compound  space group  system  lab value  method  remark  result
monoclinic ferrocene (C$_{10}$H$_{10}$Fe)  -  pressurized to 4 GPa  -  r2SCAN+D3(BJ)  -  mean atomic volume 7.4 Å³ per atom
trigonal V$_2$C  P$\bar{3}$m1, #164  -  -  AM05  doubtful  average v$_F$ 2.053 10⁵ m/s
orthorhombic BaPbHf$_2$O$_6$  Pmm2, #25  -  -  DFT-PBEsol  -  softest optical mode frequency at q = 0 (negative if unstable) 35.26 cm⁻¹; direction-averaged optical dielectric constant 5.329; static refractive index n(0) averaged over directions 2.309
orthorhombic Zr$_3$SnN  Cmcm, #63  same cell size and shape as Ti$_3$SnN  -  DFT (LDA)  -  electronic density of states near the Fermi level (within about 0.2 eV) 0.520 states/eV per atom
LiAg4Zn4  I4/mmm  -  -  DFT-PBEsol  -  bulk modulus B 97 GPa
V2CrMo  P4/mmm  -  -  PET-OMat-S (machine-learned potential)  -  ΔH$_f$ -0.06 eV per atom
Pd3Ag2Cu2  C2/m  -  -  PET-OMat-S (machine-learned potential)  -  Voigt–Reuss–Hill shear modulus 38.63 GPa; VRH-averaged elastic modulus E 105.6 GPa; Poisson's ratio (Hill) 0.367; speed of sound (longitudinal, polycrystalline) 4.197 km/s; isotropic aggregate V$_S$ 1.923 km/s; Debye temperature from elastic constants 261.4 K
trigonal GeTeSe  P$\bar{3}$m1, #164  -  -  MACE-MPA-0 (machine-learned potential)  doubtful: it includes the strain energy of another functional's geometry  ΔH$_f$ -0.05 eV per atom
trigonal CuSnF$_6$  P$\bar{3}$1c, #163  -  CuSnF6 (R-3): volume 13.12 Å³/atom (diffraction)  r2SCAN+rVV10  -  mean atomic volume 12.3 Å³ per atom
Mn4N  Pm-3m  -  saturation moment per atom 0.23 μB (ε, extrapolated to 0 K)  DFT (LDA)  doubtful: the run may have ended in a false, metastable or unconverged electronic or spin state  net magnetization 0.00 Bohr magnetons per atom
Ti7Fe4Co2  C2/m  at 12 GPa  -  DFT-PBEsol  -  mean atomic volume 12.3 Å³ per atom
tetragonal ordered PbSn$_{0.5}$Si$_{0.5}$As$_2$  I$\bar{4}$, #82  same cell size and shape as Pb$_2$SnSiP$_4$  -  DFT (r2SCAN)  -  ⟨d$_{NN}$⟩ 2.478 Å; average distance from the As site to its 2 nearest neighbors 2.428 Å
hexagonal HfMoS$_2$Te$_2$  P$\bar{6}$m2, #187  -  -  r2SCAN+rVV10  -  ΔH$_f$ -0.98 eV per atom
orthorhombic N$_3$Br  Cmc2$_1$, #36  pressurized to 4 GPa  -  SOGGA11-X  -  computed energy band gap 4.94 eV
orthorhombic CoPt$_3$Ni$_4$  Imm2, #44  -  -  DFT-PBEsol  -  mean atomic volume 12.3 Å³ per atom
Zn2TeSO8  P-4m2  -  -  HSE06+BSE  -  binding energy of the lowest Q = 0 exciton 2.418 eV; energy of the first bright exciton 3.023 eV
orthorhombic Ta$_2$Nb$_3$Hg  Cmmm, #65  -  -  OFR2  -  ΔH$_f$ 0.08 eV per atom
Mg2Si  Fm-3m  -  smallest direct gap 2.1 eV (fluorite, Γ15 to Γ1 transition, from optical spectra)  HSE06@PBE  -  computed smallest direct gap 2.551 eV
tetragonal FePdSb  P4/nmm, #129  -  -  hybrid DFT (HSE06)  -  electronic density of states near the Fermi level (within about 0.2 eV) 0.390 states/eV per atom; spin polarization ratio near the Fermi energy -26.52 %; maximum atom-resolved spin moment 3.349 μB
AlB5N3Sb3  Amm2  -  -  SCAN  doubtful: it includes the strain energy of another functional's geometry  ΔH$_f$ 0.25 eV per atom
tetragonal Sc$_2$TiIn  P4/mmm, #123  same cell size and shape as Sc$_2$ZrIn  -  PBEsol+DMFT  -  largest persistent d-electron local moment in the paramagnet 0.391 μB; largest unscreened (instantaneous) d-shell local moment 1.739 μB; quasiparticle mass enhancement 1.158
GeClBr  C2/m  -  -  DFT (LDA)  doubtful: it relaxed to a cell whose proportions differ from the given one's by over 8%  m$_h$* (harmonic average over directions) 1.101 m_0
hexagonal Rb$_2$MnF$_6$  P6$_3$mc, #186  AFM stacking of FM (0001) layers  -  evGW0@r2SCAN  -  computed smallest direct gap 8.083 eV
orthorhombic Sc$_2$MnCuSi$_4$  Amm2, #38  +1.2% biaxial strain parallel to (001)  -  DFT-PBEsol  -  mean atomic volume 14.4 Å³ per atom
Ca2MoO4  I4/mmm  -  -  DFT-PBEsol  -  mean atomic volume 12.7 Å³ per atom
TaS$_2$  -  atomically thin sheet  -  CHGNet 0.3.0 (machine-learned potential)  without LO-TO splitting  maximum zone-center phonon frequency (no LO-TO splitting) 303 cm⁻¹
tetragonal BaScTi$_2$O$_6$  P4/mmm, #123  -  -  rSCAN  -  net magnetization 0.05 Bohr magnetons per atom
monoclinic Na$_4$Y$_2$ScInTe$_8$  C2/m, #12  -  -  MACE-MPA-0 (machine-learned potential)  -  ΔH$_f$ -1.11 eV per atom
orthorhombic ordered CaZn$_2$Al$_{0.5}$Ga$_{1.5}$  C222, #21  same cell size and shape as Ca$_2$Zn$_4$AlSn$_3$  -  DFT-PBEsol  -  electronic density of states near the Fermi level (within about 0.2 eV) 0.405 states/eV per atom
tetragonal Pb$_4$CdTe$_5$  I4/mmm, #139  -  -  hybrid DFT (HSE06)  -  computed smallest direct gap 1.315 eV
Nb3C2  Cmcm  -  -  DFT-PBEsol  -  mean atomic volume 12.3 Å³ per atom
orthorhombic YInTi$_2$O$_7$  Imma, #74  -  -  DFT-PBEsol  -  computed smallest direct gap 1.454 eV